rigid-ion Morse (force field) run on SiO2 in Fd-3m finished: volume = 17.0 Å^3/atom; vs measured: volume 15.04 Å³/atom (diffraction)
MACE-MPA-0 (machine-learned potential) run on NiLaSrO4 in No. 107 finished: volume = 13.3 Å^3/atom